RaTm2O4 in Cmcm
functional: HSE06
remark: 4f levels left out
calculated band gap: 4.40 eV

Zn3InGaO6 in No. 160
functional: DD-r2SCANH with spin-orbit coupling
calculated band gap: 3.74 eV
experiment: Zn3InGaO6 (amorphous): optical gap = 2.95 eV (298 K, nominal target composition, film Zn content differs, Tauc plot)

cubic Na3PSe4 in I-43m
functional: DD-r2SCANH with spin-orbit coupling
calculated band gap: 2.61 eV

Cd3In2Se6 in No. 146
functional: r2SCAN
calculated band gap: 1.23 eV

AgAlTeS in No. 9
functional: HSE06
calculated band gap: 2.41 eV

InAsSe in No. 62
functional: optB86b-vdW
calculated band gap: 0.60 eV

HfZr2SnO8 in P2
functional: HSE06
calculated band gap: 5.27 eV

ZnTe (zinc telluride)
functional: DD-r2SCANH with spin-orbit coupling
calculated band gap: 2.19 eV
experiment: band gap = 2.2 eV (sphalerite)

AgMg2GaTe4 in I-42m
functional: HSEsol
calculated band gap: 2.13 eV

Pb2ZrTiO6 in P4mm
functional: HSE06
calculated band gap: 3.46 eV

MoF3 (molybdenum trifluoride) in No. 167
functional: HSE06
calculated band gap: 4.00 eV

Y4AgSe3 in No. 166
functional: r2SCAN+rVV10
calculated band gap: 0.00 eV

ZnInGaO4 in R3m
functional: HSE06+D3
calculated band gap: 3.14 eV
experiment: ZnInGaO4 (R-3m): band gap = 3.5 eV (single crystal)

SmNbO4 in C2/c
functional: TASK
remark: 4f levels left out
calculated band gap: 4.72 eV
experiment: band gap = 4.95 eV (monoclinic fergusonite, powder, UV-vis diffuse reflectance)

Ag2CdGeS4 in Pmn21
functional: HSE06
calculated band gap: 1.79 eV
experiment: Ag2CdGeS4 (orthorhombic, Pna2_1, Pna21): band gap = 2.32 eV

DySeF in Pnma
functional: HSE06+D3
remark: 4f levels left out
calculated band gap: 3.81 eV